We ran DFT (PBEsol) on TaNb$_{3}$Au$_{2}$ (Amm2) (cell parameters taken from TaMo$_{3}$Au$_{2}$) (remark: without LO-TO splitting) and found that its highest zone-center phonon is 258 cm-1.
When CdPb$_{3}$Se$_{3}$Te (R3m) is calculated with MACE-MPA-0 (machine-learned potential) (remark: without LO-TO splitting), the highest zone-center phonon is 148 cm-1.
We ran PET-OMAD-S (machine-learned potential) on potassium oxide (K$_{2}$O) (P4$_{2}$/mnm) (remark: without LO-TO splitting) and found that its highest zone-center phonon is 269 cm-1.
When IrRh4Al5 (P4/m) is calculated with MACE-MPA-0 (machine-learned potential) (remark: without LO-TO splitting), the highest zone-center phonon is 351 cm-1.
We ran DFT (PBEsol) on Pb$_{4}$S$_{6}$SeTe (R3m) (remark: without LO-TO splitting) and found that its highest zone-center phonon is 324 cm-1.
When wurtzite indium antimonide (+3% [0001]/[1$\bar{1}$00] shear strain) is calculated with DFT (PBEsol) (remark: without LO-TO splitting), the highest zone-center phonon is 175 cm-1. When unstrained InSb (F-43m) is measured, the highest zone-centre phonon is 179.5 cm⁻¹ (300 K, THz-TDS and far-FTIR reflectivity).
We ran r2SCAN meta-GGA on Sc$_{3}$Co$_{6}$CdIn$_{2}$ (C2/m) (remark: without LO-TO splitting) and found that its highest zone-center phonon is 266 cm-1.
We ran HSE06 hybrid DFT on MgHg$_{2}$Se$_{2}$Te (Imm2) (remark: without LO-TO splitting) and found that its highest zone-center phonon is 275 cm-1.
We ran r²SCAN+D3(BJ) on ZnCdAl2Br8 (P1) (remark: without LO-TO splitting) and found that its highest zone-center phonon is 448 cm-1.
We ran rVV10 on 1T-tin diselenide (P$\bar{3}$m1) (+2.25% uniaxial deformation along [1$\bar{1}$00]) (remark: without LO-TO splitting) and found that its highest zone-center phonon is 215 cm-1.
We ran HISS on BeHg$_{3}$S$_{4}$ (I$\bar{4}$2m) (remark: without LO-TO splitting) and found that its highest zone-center phonon is 501 cm-1.
When Sc$_{2}$HfIr$_{2}$ (P$\bar{3}$m1) (+1.5% uniaxial deformation along [11$\bar{2}$0]) is calculated with HSE06 hybrid DFT (remark: without LO-TO splitting), the highest zone-center phonon is 262 cm-1.
When MoSi2-type Cr$_{2}$Al (-2% uniaxial deformation along [100]) is calculated with DFT (PBEsol) (remark: without LO-TO splitting), the highest zone-center phonon is 401 cm-1.
We ran HSE06+D3(BJ) on CF$_{5}$NS$_{2}$ (P$\bar{1}$) (external pressure of 3 GPa) (remark: without LO-TO splitting) and found that its highest zone-center phonon is 2020 cm-1.
We ran r2SCAN meta-GGA on Zr$_{2}$GeC (R3m) (cell parameters taken from Ti$_{2}$GeC) (remark: without LO-TO splitting) and found that its highest zone-center phonon is 699 cm-1.
We ran SevenNet-0 (machine-learned potential) on calcium indate (CaIn$_{2}$O$_{4}$) (Fd$\bar{3}$m) (remark: without LO-TO splitting) and found that its highest zone-center phonon is 552 cm-1.
We ran DFT (PBEsol) on CaNiSi$_{2}$ (R$\bar{3}$m) (remark: without LO-TO splitting) and found that its highest zone-center phonon is 339 cm-1.
When Ag$_{2}$InAlSeS$_{3}$ (P1) is calculated with DFT (PBEsol) (remark: without LO-TO splitting), the highest zone-center phonon is 418 cm-1.
When Sr$_{2}$H$_{2}$O$_{2}$ClBr (P3m1) is calculated with DFT (PBEsol) (remark: without LO-TO splitting), the highest zone-center phonon is 3625 cm-1.
When Sr$_{2}$ZnS$_{2}$F$_{2}$ (P$\bar{4}$m2) is calculated with DFT (PBEsol) (remark: without LO-TO splitting), the highest zone-center phonon is 341 cm-1.
When CuAlSnTe4 (I-4) is calculated with MACE-MPA-0 (machine-learned potential) (remark: without LO-TO splitting), the highest zone-center phonon is 277 cm-1.
When MgZnHg$_{2}$S$_{4}$ (Cm) is calculated with r2SCAN meta-GGA (remark: without LO-TO splitting), the highest zone-center phonon is 342 cm-1.
When TaNb6In (Pm-3) is calculated with SOGGA11 (remark: without LO-TO splitting), the highest zone-center phonon is 220 cm-1.
We ran r2SCAN meta-GGA on AgHg$_{2}$InS$_{4}$ (I$\bar{4}$2m) (+2% uniaxial deformation along [001]) (remark: without LO-TO splitting) and found that its highest zone-center phonon is 305 cm-1.
We ran DFT (PBEsol) on Pt$_{3}$Cd (Pm$\bar{3}$m) ((001) in-plane biaxial strain of +0.8%) (remark: without LO-TO splitting) and found that its highest zone-center phonon is 193 cm-1.
We ran Stillinger-Weber (force field) on Zn5S3SeTe (R3m) (-1.5% biaxial strain in the (10-10) plane) (remark: without LO-TO splitting) and found that its highest zone-center phonon is 459 cm-1.
We ran r2SCAN meta-GGA on Mg2CdZnTe4 (I-4) (remark: without LO-TO splitting) and found that its highest zone-center phonon is 262 cm-1.
When InGa$_{2}$PAs$_{2}$ (I$\bar{4}$m2) is calculated with PET-OMat-S (machine-learned potential) (remark: without LO-TO splitting), the highest zone-center phonon is 321 cm-1.
When Heusler ScCu2In (Fm-3m) is calculated with PET-OMat-S (machine-learned potential) (remark: without LO-TO splitting), the highest zone-center phonon is 223 cm-1.
We ran r2SCAN meta-GGA on K$_{3}$NaMoWO$_{8}$ (P3m1) (-0.5% uniaxial deformation along [11$\bar{2}$0]) (remark: without LO-TO splitting) and found that its highest zone-center phonon is 959 cm-1.
When BaLaCu$_{2}$Ge$_{2}$ (P4mm) is calculated with HSE06 hybrid DFT (remark: without LO-TO splitting), the highest zone-center phonon is 191 cm-1.
We ran SevenNet-0 (machine-learned potential) on PdSe$_{2}$F (C222$_{1}$) (remark: without LO-TO splitting) and found that its highest zone-center phonon is 241 cm-1.